Computed values

[r²SCAN] InIr2U2 in P4/mbm, #127: DOS near EF (about ±0.2 eV) = 1.215 states/eV per atom, spin polarisation near the Fermi level = 50.21 %, maximum local spin moment = 1.799 Bohr magnetons
[HSE] K2Ge2Se5 in P2_1/c, #14 (remark: doubtful): reciprocal of the direction-averaged inverse hole effective mass = 2.607 m0
[DFT-LDA] Cu2Mg2Sr3As4 in P-3m1, #164 (remark: doubtful: the result may owe much to the strain of another method's geometry): calculated smallest direct gap = 0.222 eV
[HSE] ReO3-type tungstic oxide, at 10 GPa: volume = 13.1 Å^3/atom [experiment: WO3 (P21/c) at ambient pressure: volume = 13.24 Å³/atom (diffraction)]
[GGA-PBEsol] ZnIr2Sc3 in P4/mmm, #123: volume = 16.8 Å^3/atom
[r²SCAN] SnCd2GeP3As in Cm, #8: volume = 24.6 Å^3/atom
[PET-OMat-S (machine-learned potential)] Pt4CaO8 in R-3m, #166 (remark: without LO-TO splitting): highest optical phonon frequency at Γ = 536 1/cm
[GGA-PBEsol] ZnNiPt2 in I4/mmm, #139, spins ferromagnetic: net magnetization = 0.24 μB/atom
[SevenNet-0 (machine-learned potential)] Hf2CaSrO6 in Pmn2_1, #31: GH = 87.57 GPa, E_VRH = 221.5 GPa, νH = 0.265, polycrystalline longitudinal sound velocity = 6.171 km/s, transverse sound velocity vt of the polycrystalline aggregate = 3.491 km/s, Debye temperature ΘD from the average sound velocity = 486.4 K
[rVV10] C2N2S2Se in Pnma: effective mass of electrons = 0.75 m0
[r²SCAN] Mn6O in P-31m, #162: DOS near EF (about ±0.2 eV) = 1.034 states/eV per atom
[GGA-PBEsol] Ba2GeSe4 in P2_1/m, #11, +1% biaxial strain in the (100) plane: calculated smallest direct gap = 1.310 eV